{"formula": "SSb2Te2", "case": "isolated sheet", "xc": "PET-MAD-S 1.6 (machine-learned potential)", "enthalpy of mixing from the two-dimensional end members Sb2Te3 and Sb2S3 of the same structure type [meV/atom]": 37.40}
{"formula": "triclinic HfN6Ti3Zr2", "sg": "P1", "case": "neutral V_N (next to 1 Hf, 3 Ti and 2 Zr), pure-element reservoirs, 36-atom supercell", "xc": "r²SCAN", "E_form [eV]": 3.3}
{"formula": "tetragonal IrO4Sn", "sg": "I41md", "case": "neutral O_i, pure-element reservoirs, 24-atom supercell", "xc": "MACE-MPA-0 (machine-learned potential)", "E_form [eV]": 2.0}
{"formula": "(10-10)-oriented NiAs-type STi surface", "case": "d_slab = 8.3 Å", "xc": "MACE-MPA-0 (machine-learned potential)", "surface energy per unit area [J/m²]": 0.9}
{"formula": "orthorhombic AlLaO3", "sg": "Imma", "xc": "GGA-PBEsol", "calculated widest band gap in the vicinity of the Fermi level [eV]": 3.592, "calculated HOMO-LUMO energy gap ΔEHL [eV]": 3.592, "measured": "AlLaO3 (R-3c): band gap = 5.6 eV (single crystal, optical measurement)"}
{"formula": "tetragonal AlPt", "sg": "P4/mmm", "xc": "GGA-PBEsol", "remark": "doubtful: it includes the strain energy of another functional's geometry", "formation energy from the elements [eV/atom]": -0.9, "measured": "AlPt (P213): formation enthalpy = -199.9 kJ/mol (quoted from the de Boer and Pretorius compilations)"}
{"formula": "Ga8S4SeTe3", "case": "isolated sheet", "xc": "r²SCAN", "remark": "doubtful", "IP [eV]": 5.3}
{"formula": "tetragonal B2Co2Y", "sg": "I4/mmm", "xc": "r²SCAN", "density of states within about 0.4 eV of the Fermi energy [states/eV per atom]": 0.345}